Computed values

## GaCl$_2$Br in C2/m, No. 12, under 3 GPa pressure
r²SCAN results
calculated smallest direct gap: 4.250 eV

## Cd$_2$OS in P3m1, No. 156, under 2 GPa pressure
HSE06 results
calculated smallest direct gap: 0.569 eV

## Ag$_2$PbBr$_4$ in C2/m, No. 12, biaxially strained by -0.75% in the (010) plane
RS-DDH results
calculated smallest direct gap: 4.170 eV

## rutile GeO2 in P42/mnm, +4.5% shear strain between [001] and [110]
HSE06 results
remark: doubtful: two programs disagree under PBEsol
calculated smallest direct gap: 3.803 eV
measured: unstrained GeO2 (rutile, P42/mnm): band gap = 4.68 eV (10 K, optical absorption)

## Ga$_4$AlBN$_6$ in R3, No. 146
r2SCAN+D4 results
calculated smallest direct gap: 3.269 eV

## K$_2$MgC$_2$O$_6$ in R$\bar{3}$m, No. 166
AM05 results
calculated smallest direct gap: 4.051 eV

## Hf$_2$GePtS$_8$ in C2/m, No. 12
HSE06 results
calculated smallest direct gap: 1.345 eV
hole mass (harmonic mean over directions): 0.646 m_e

## ScInS$_2$ in R3m, No. 160, (0001) biaxial strain, ε$_∥$ = -3.6%, ε$_⊥$ = 0
HSE06 results
calculated smallest direct gap: 1.927 eV
energy relative to the unstrained cell: 24.04 meV/atom
mean in-plane stress, positive in tension: -4.962 GPa

## ScSbS$_3$ in R3c, No. 161
revPBE0 results
calculated smallest direct gap: 3.102 eV

## Si$_7$C in I$\bar{4}$2m, No. 121
r2SCAN0 results
calculated smallest direct gap: 1.719 eV

## Cu$_2$CdSiSeTe$_3$ in Cm, No. 8, -1% axial strain in the [100] direction
GGA-PBEsol results
calculated smallest direct gap: 0.317 eV

## SnSi$_3$O$_8$ in Cmmm, No. 65
evGW0@r2SCAN results
calculated smallest direct gap: 6.425 eV